Simulation summary

Compound  Space group  Case  lab value  Theory  Remark  Result
Zn3HgS2Se2  P3m1, trigonal  -  -  DFT (r2SCAN)  without LO-TO splitting  top optical phonon 319 cm⁻¹
Ga2AlN3  P3m1  +3% biaxial strain in the (0001) plane  Ga2AlN3 (alloy, P63mc): band gap = 4.09 eV (film, photoluminescence peak)  HSE06@PBE  -  computed band gap 3.17 eV
In5P3As2  I-4m2, tetragonal  ε_[100] = -1%, uniaxial  -  MACE-MPA-0 (machine-learned potential)  -  energy relative to the unstrained cell 0.625 meV/atom; uniaxial stress, positive in tension -0.723 GPa
NiPtMn6N2  P4/mmm, tetragonal  -2.4% isotropic strain within the (001) plane  -  DFT (LDA)  -  lattice constant a 3.576 Å; lattice constant c 7.407 Å; density 10.72 g/cm³; mean distance to the nearest neighbour 1.949 Å; shortest distance from N to its first shell of neighbours 1.788 Å; longest distance from N to its first shell of neighbours 1.868 Å
VAl3O6  R3  +2% biaxial strain in the (0001) plane  -  DFT (LDA)  -  largest spin moment on one atom 1.776 μB
Ti2NbHfO8  Cmmm, orthorhombic  -  -  DFT (PBEsol)  -  lattice constant a 6.635 Å; lattice constant b 6.669 Å; lattice constant c 6.108 Å; density 6.084 g/cm³; mean distance to the nearest neighbour 1.991 Å
Sr2N  R-3m, rhombohedral  ε_[0001] = +0.8%, uniaxial  unstrained Sr2N (R-3m): a = 3.85 Å, density = 3.547 g/cm³ (X-ray)  DFT (PBEsol)  -  lattice constant a 3.789 Å; lattice constant c 20.84 Å; density 3.639 g/cm³; mean distance to the nearest neighbour 2.577 Å; shortest distance from Sr to its first shell of neighbours 2.577 Å; longest distance from Sr to its first shell of neighbours 2.577 Å
HfSnO3  Pm-3m, cubic  -  -  DFT (PBEsol)  -  elastic constant C44 65.28 GPa; Poisson's ratio (Hill average) 0.293; longitudinal speed of sound in a polycrystal 5.976 km/s; transverse speed of sound in a polycrystal 3.234 km/s; elastic Debye temperature 448.8 K
TaC  P63/mmc, hexagonal  -  TaC (face-centred cubic, Fm-3m): density = 14.3 g/cm³  DFT (PBE)  -  density 12.14 g/cm³; mean distance to the nearest neighbour 2.147 Å; lattice constant a 3.718 Å; lattice constant c 4.410 Å; mean distance from the Ta site to its 4 nearest neighbours 2.161 Å
MgHgF4  Cmmm  +1.6% biaxial strain in the (100) plane  -  DFT (PBE)  -  static permittivity 8.4
HfCo5NiGe6  Cmm2  -  -  SevenNet-l3i5 (machine-learned potential)  -  energy of formation -0.35 eV per atom
Sn8AuSb  C222, orthorhombic  -0.75% isotropic strain within the (010) plane  -  DFT (PBEsol)  -  volume 26.4 Å³ per atom